Calculated properties

[DD-r2SCANH with spin-orbit coupling] SrCa(CO3)2 (R-3): theoretical electronic band gap = 9.27 eV
[DD-r2SCANH] tetragonal Be2(SO4)F2 (I-42m, No. 121): theoretical electronic band gap = 12.31 eV
[HSE06] β-PbO (Pbcm): theoretical electronic band gap = 2.96 eV; vs experimental value: band gap = 2.7 eV (β-PbO massicot, orthorhombic)
[r2SCAN+U] monoclinic Na2Mn3O6 (C2/m, No. 12): theoretical electronic band gap = 0.58 eV
[r2SCAN0] rhombohedral MgHfO3 (R3c, No. 161): theoretical electronic band gap = 8.18 eV
[r²SCAN] ScPtSn (F-43m): theoretical electronic band gap = 0.00 eV
[r²SCAN] hexagonal CrIr2Zn (P63/mmc, No. 194), NM calculation: theoretical electronic band gap = 0.00 eV
[HSE06] orthorhombic Ba3Fe2O7 (Cmce, No. 64): theoretical electronic band gap = 2.57 eV
[HSE06 with spin-orbit coupling] rhombohedral LuCuS2 (R-3m, No. 166): theoretical electronic band gap = 2.29 eV
[HSE06] PbMg2Se3 (P-3m1): theoretical electronic band gap = 1.57 eV
[PBEsol] YPt4Al4 (P63/mmc): theoretical electronic band gap = 0.00 eV
[HSE06] hexagonal BaCd2P2 (P63/mmc, No. 194): theoretical electronic band gap = 1.10 eV; vs experimental value: BaCd2P2 (P-3m1): band gap = 1.46 eV (powder, photoluminescence)
[HSE06] rhombohedral Ba2B2O3F4 (R32, No. 155): theoretical electronic band gap = 7.97 eV
[r2SCAN+U] hexagonal RbMnVO4 (P63, No. 173): theoretical electronic band gap = 3.00 eV
[r2SCAN+rVV10] monoclinic CsCu2Se2 (C2/m, No. 12): theoretical electronic band gap = 0.00 eV
[PBE] trigonal Dy2CI2 (P-3m1, No. 164) (remark: 4f levels left out): theoretical electronic band gap = 0.46 eV
[r²SCAN] ZnCo2Ti3N3 (P4/mmm): theoretical electronic band gap = 0.00 eV
[HSE06] monoclinic Cs2Au2ZnAs2 (C2/m, No. 12): theoretical electronic band gap = 2.17 eV
[HSE06] tetragonal Ag2HgSiS4 (I-42m, No. 121): theoretical electronic band gap = 1.53 eV
[r²SCAN] triclinic Lu2Hf2O7 (P1, No. 1): theoretical electronic band gap = 4.46 eV
[HSE06] double perovskite Na2LiAlH6: theoretical electronic band gap = 3.79 eV
[r²SCAN] orthorhombic Cs2Mn3FeSb4 (Cmme, No. 67): theoretical electronic band gap = 0.00 eV
[r²SCAN] tetragonal NiPdS2 (P-4m2, No. 115): theoretical electronic band gap = 0.00 eV
[HSE06] tetragonal Li2GaAlTe4 (I-4, No. 82): theoretical electronic band gap = 2.52 eV